MVS predicts that TaIrAl (space group P-62m) has a calculated band gap of 0.00 eV.
HSE06 gives Nb₃N(100) (space group #62) (11.0 Å slab) a calculated band gap of 0.00 eV.
HSE06 gives BaSr₃Se₃Te (space group #71) a calculated band gap of 2.72 eV.
HSE06 gives MgCo₄Ga₃(112̄0) (space group #166) (4.0 Å slab) a calculated band gap of 0.00 eV.
HSE12 predicts that Ti₂Pt₃Zn(100) (space group #12) (12.3 Å slab) has a calculated band gap of 0.00 eV.
HSE06 gives SrNi₂Si₂N(100) (space group #139) (7.6 Å slab) a calculated band gap of 0.00 eV.
PBEsol predicts that YNi₂Zn₄(101) (space group #139) (11.7 Å slab) has a calculated band gap of 0.00 eV.
HSE12+SOC gives InBi (space group P4/nmm) a calculated band gap of 0.00 eV.
HSE06 predicts that TiNb₂Ge (space group #63) has a calculated band gap of 0.00 eV.
HSE06 gives Pd₂Ge₃ (space group #62) a calculated band gap of 0.00 eV.
r2SCAN predicts that Sr₅N₂S₂(010) (space group #12) (9.7 Å slab) has a calculated band gap of 1.01 eV.
When Bi2OS2 (P4/nmm) is measured, the optical gap is 0.99 eV (from a Tauc plot that assumes a direct transition, at an unstated temperature, by diffuse reflectance, on a powder). rVV10 gives Bi₂OS₂ (space group #12) a calculated band gap of 1.19 eV.
HSE06 gives YScNb₃C₄ (space group #8) a calculated band gap of 0.00 eV.
WC predicts that HfTa₂Nb₂(101̄1) (space group #166) (11.7 Å slab) has a calculated band gap of 0.00 eV.
r²SCAN+SOC gives the (10-10) surface of AlNbC2 (space group R-3m) (9.0 Å film) a calculated band gap of 0.00 eV.
LDA (VWN) predicts that IrInO₄ (space group #13) has a calculated band gap of 0.00 eV.
r²SCAN+SOC gives TiNb(110) (space group #123) (7.2 Å slab) a calculated band gap of 0.00 eV.
r2SCAN predicts that Sr₄YTe₅ (space group #87) has a calculated band gap of 0.00 eV.
B1WC gives Zn₆Hg₂S₆TeSe (space group #44) a calculated band gap of 1.56 eV.
HSE06 predicts that La2YGa3N6 (space group C2) has a calculated band gap of 3.78 eV.
r2SCAN predicts that the (11-20) surface of Ba2ZnAl (space group R3m) (6.7 Å film) has a calculated band gap of 0.00 eV.
r2SCAN gives the (100) surface of CsTaSBr4 (space group C2) (16.9 Å film) a calculated band gap of 2.34 eV.
LDA predicts that Mg₂Zn₄Se₄STe (space group #8) has a calculated band gap of 0.93 eV.
rev-vdW-DF2 gives a (110)-oriented slab of W₅As₄ (thickness ~14 Å, Bi replacing the outermost As atoms) a calculated band gap of 0.00 eV.
optB88-vdW predicts that Ca₂PtAu(100) (space group #11) (10.8 Å slab) has a calculated band gap of 0.00 eV.
HSE12s+SOC gives a (100)-oriented slab of Sc₂Pt₂Ga (thickness ≈ 8 Å, indices referred to the ordered cell) a calculated band gap of 0.00 eV.
LDA gives a (001)-oriented slab of ZrIr₂Si (thickness ≈ 10 Å, indices referred to the ordered cell) a calculated band gap of 0.00 eV.
r2SCAN gives HgSbTeI(010) (space group #8) (4.2 Å slab) a calculated band gap of 1.80 eV.
PBEsol+D3(BJ) predicts that K₂MgSnTe₄(100) (space group #121) (12.8 Å slab) has a calculated band gap of 1.27 eV.
HSE12s gives Au₂AgZn(110) (space group #123) (4.2 Å slab) a calculated band gap of 0.00 eV.
HSE06 gives the (001) surface of NiCu2Sn4 (space group C2/m) (10.3 Å film) a calculated band gap of 0.00 eV.
SOGGA gives CaZrP₂(112̄0) (space group #160) (3.8 Å slab) a calculated band gap of 0.62 eV.